r2SCAN0 gives Al$_2$InAs$_3$ in Cc a calculated widest gap in the density of states around E$_F$ of 3.019 eV and a calculated occupied-unoccupied gap of 3.019 eV.
HSE gives an Al$_{As}^{×}$ center (next to 1 Al and 3 In) in Al$_2$GaIn$_3$As$_6$ in Cm (36 atoms per supercell) (remark: doubtful) a calculated widest gap in the density of states around E$_F$ of 0.325 eV, a M$_{tot}$ per cell of 0.500 μ_B and a maximum local spin moment of 0.098 μ_B.
r2SCAN+D4 predicts that a 2D sheet of Ga$_4$In$_2$Te$_5$Se has a calculated widest gap in the density of states around E$_F$ of 1.812 eV and a calculated occupied-unoccupied gap of 1.812 eV.
r2SCANh predicts that ordered Ga$_{0.25}$Al$_{0.75}$P in Amm2 has a calculated widest gap in the density of states around E$_F$ of 2.371 eV and a calculated occupied-unoccupied gap of 2.371 eV.
HSE06+D3(BJ) predicts that ordered SnPtS$_{3.5}$Se$_{0.5}$ in Pm has a calculated widest gap in the density of states around E$_F$ of 1.589 eV and a calculated occupied-unoccupied gap of 1.589 eV.
HSE gives B24AuSi7 in Cm (close pair) (remark: doubtful: the moment doesn't fit the electron count, so bands are partly filled on this k-mesh) a calculated widest gap in the density of states around E$_F$ of 0.724 eV, a calculated occupied-unoccupied gap of 0.000 eV, a M$_{tot}$ per cell of 1 μ_B and a maximum local spin moment of 0.093 μ_B.
BEEF-vdW predicts that PoSbI in C2/m has a calculated widest gap in the density of states around E$_F$ of 0.497 eV and a calculated occupied-unoccupied gap of 0.497 eV.
HSE gives a Va$_{Te}^{×}$ center (site 4 of 6) in Zn$_3$Cd$_2$MgTe$_6$ in Pm (24 atoms per supercell) a calculated widest gap in the density of states around E$_F$ of 1.738 eV and a calculated occupied-unoccupied gap of 1.738 eV.
r2SCAN+rVV10 predicts that a P$_{N}$ center in ordered MgSn$_{0.5}$Si$_{0.5}$N$_2$ in I-42m (P doping level: 5%) (remark: doubtful: the cell isn't fully relaxed) has a calculated widest gap in the density of states around E$_F$ of 1.359 eV and a calculated occupied-unoccupied gap of 1.359 eV.
LDA gives a neutral Pb vacancy (site 2 of 6) in Pb6SnS3Se4 in P1 (28-atom cell) a calculated widest gap in the density of states around E$_F$ of 0.312 eV and a calculated occupied-unoccupied gap of 0.312 eV.
HSE06+D3(BJ) gives the neutral Hf vacancy in orthorhombic SnHfTe4 in Cmc21 (36 atoms per supercell) a calculated widest gap in the density of states around E$_F$ of 0.203 eV and a calculated occupied-unoccupied gap of 0.000 eV.
r2SCANh gives a neutral Sn-on-Hg antisite in Cu2HgSnS2Se2 in C2 (32-atom cell) a calculated widest gap in the density of states around E$_F$ of 0.457 eV and a calculated occupied-unoccupied gap of 0.457 eV.
HSEsol gives a Ge$_{B}$ center in AlLi$_2$BS$_4$ in I-4 (1 out of 8) a calculated widest gap in the density of states around E$_F$ of 2.554 eV, a calculated occupied-unoccupied gap of 0.886 eV, a M$_{tot}$ per cell of 1 μ_B and a maximum local spin moment of 0.202 μ_B.
HSE gives a Sb$_{N}$ center (next to 2 Ge and 1 Hf) in HfGeN$_2$O in Cm (1 out of 14) a calculated widest gap in the density of states around E$_F$ of 2.748 eV and a calculated occupied-unoccupied gap of 2.748 eV.
DD-RSH-CAM predicts that gamma-PbGe$_4$O$_9$ has a calculated widest gap in the density of states around E$_F$ of 6.631 eV and a calculated occupied-unoccupied gap of 6.631 eV.
CAM-B3LYP predicts that GaAl3B2P6 in C2 has a calculated widest gap in the density of states around E$_F$ of 4.433 eV and a calculated occupied-unoccupied gap of 4.433 eV.
HSE predicts that a Va$_{Te}^{×}$ center (site 1 of 7) in Zn$_5$Hg$_2$Te$_7$ in R3m (42 atoms per supercell) (remark: doubtful: the cell, or its vacuum, may be too small for this result) has a calculated widest gap in the density of states around E$_F$ of 0.370 eV and a calculated occupied-unoccupied gap of 0.370 eV.
evGW@r2SCAN gives BeP$_2$ in C2/c a calculated widest gap in the density of states around E$_F$ of 1.697 eV and a calculated occupied-unoccupied gap of 1.697 eV.
HSE predicts that a neutral O vacancy (site 1 of 3) in Sr2MnWO6 in P21/c (40-atom cell) (remark: not the ground state) has a calculated widest gap in the density of states around E$_F$ of 1.102 eV, a calculated occupied-unoccupied gap of 0.000 eV, a M$_{tot}$ per cell of 18 μ_B and a maximum local spin moment of 4.349 μ_B.
r2SCAN+D3(BJ)-ATM predicts that a F$_{O}$ center in BiBa$_3$NaO$_6$ in R-3c (1 out of 24) has a calculated widest gap in the density of states around E$_F$ of 1.401 eV and a calculated occupied-unoccupied gap of 0.609 eV.
Experimentally, undoped In2Ge2O7 (C2/m) has a band gap of 4.43 eV. GW (G₀W₀@PBEsol) predicts that a Si$_{Ge}$ center in thortveitite-type In$_2$Ge$_2$O$_7$ (Si doping level: 10%) has a calculated widest gap in the density of states around E$_F$ of 3.857 eV and a calculated occupied-unoccupied gap of 3.857 eV.
GW (G₀W₀@HSE06) predicts that a Si$_{Ni}$ center in spinel Ni$_2$GeO$_4$ (1 out of 8) has a calculated widest gap in the density of states around E$_F$ of 2.469 eV and a calculated occupied-unoccupied gap of 2.469 eV.
DD-r2SCANH gives S substituting for Cl in Cs2OsO2Cl4 in I4/mmm (25% S) a calculated widest gap in the density of states around E$_F$ of 4.264 eV, a calculated occupied-unoccupied gap of 4.264 eV, a M$_{tot}$ per cell of 1 μ_B and a maximum local spin moment of 0.519 μ_B.
In experiments on WNiO4 (P2/c), the optical gap is 3.0 eV (from a Tauc plot that assumes an indirect gap, at room temperature, by optical absorption, on a platelet of compacted powder). r²SCAN predicts that a Fe$_{W}$ center in WNiO$_4$ in P2/c (1 out of 4) (remark: not the ground state) has a calculated widest gap in the density of states around E$_F$ of 0.358 eV and a calculated occupied-unoccupied gap of 0.028 eV.
HSE06+D3(BJ) gives a Cl$_{Br}^{×}$ center (site 1 of 2) in SbBrCl$_3$ in P1 (30 atoms per supercell) (remark: doubtful) a calculated widest gap in the density of states around E$_F$ of 2.368 eV.
LDA predicts that a P$_{Se}^{×}$ center (site 6 of 6) in TlYP$_2$Se$_6$ in P2$_1$ (40 atoms per supercell) has a calculated widest gap in the density of states around E$_F$ of 1.440 eV and a calculated occupied-unoccupied gap of 0.000 eV.
HSE gives a Sn$_{P}$ center in Au$_2$RbPSe$_4$ in I222 (1 out of 4) a calculated widest gap in the density of states around E$_F$ of 1.848 eV and a calculated occupied-unoccupied gap of 0.000 eV.
When undoped AlN (P63mc) is measured, the band gap is 6.02 eV. evGW@r2SCAN gives In substituting for Al in AlN in P42/mnm (1 in 32) a calculated widest gap in the density of states around E$_F$ of 5.743 eV and a calculated occupied-unoccupied gap of 5.743 eV.
HSE gives a Cl$_{F}$ center (site 2 of 3) in CrF$_5$ in C2/c (1 out of 30) (remark: doubtful) a calculated widest gap in the density of states around E$_F$ of 1.492 eV.
HLE17 gives Al$_2$BP$_3$ in Cm a calculated widest gap in the density of states around E$_F$ of 1.922 eV and a calculated occupied-unoccupied gap of 1.922 eV.
BEEF-vdW predicts that a Sb$_{Te}$ center in Mg$_3$Se$_2$Te in Cc (1 out of 8) has a calculated widest gap in the density of states around E$_F$ of 1.463 eV and a calculated occupied-unoccupied gap of 0.433 eV.
TASK gives Fe substituting for Mg in MgAl2O4 in Cmcm (1 in 6) a calculated widest gap in the density of states around E$_F$ of 2.247 eV and a calculated occupied-unoccupied gap of 1.151 eV.